Simulation summary

compound, symmetry, system, functional, remark, result, experiment
In2Ga2AlAs5, I-4m2, on the lattice of In2Ga2AlSb5, r2SCAN, -, calculated band gap Eg 0.00 eV, -
InCu, P63/mmc, at 5 GPa, r2SCAN, -, mean density of states in a window of roughly ±0.2 eV centred on EF 0.416 states/eV per atom; average Fermi velocity 10.74 10⁵ m/s, -
Hf2C, P-31m, at the lattice parameters of Nb2C, PBEsol, without LO-TO splitting, top zone-centre optical mode 690 cm^-1, -
ScPtPdZn, I-4m2, -, r2SCAN, -, frequency of the lowest Γ-point optical mode (negative values denote imaginary frequencies) 100.8 cm^-1, -
theta-MnN, -, -, LDA, -, mean density of states in a window of roughly ±0.4 eV centred on EF 0.604 states/eV per atom; maximum spin magnetic moment on a single atom 2.948 μ_B, "MnN (theta-MnN, tetragonally distorted NaCl type, I4/mmm): ordered moment = 3.3 μB (for Mn, 300 K, neutron powder diffraction)"
MnCo2Ge, Fm-3m, at 7.5 GPa, r2SCAN, -, total magnetic moment per atom 1.25 μB/atom, MnCo2Ge (Fm-3m) at ambient pressure: saturation moment per atom = 1.278 μB (saturation magnetisation)
VRh3, Pm-3m, "ε = +1.5% along [111], all other strain components zero", rev-vdW-DF2, -, mean density of states in a window of roughly ±0.2 eV centred on EF 0.626 states/eV per atom; average Fermi velocity 4.712 10⁵ m/s; strain energy 4.921 meV per atom; applied uniaxial stress (σ > 0 for tension) 7.657 GPa, -
L10 PdZn, -, -, vdW-DF3-opt1, -, volume per atom 13.8 A^3/atom, volume = 14.06 Å³/atom (diffraction)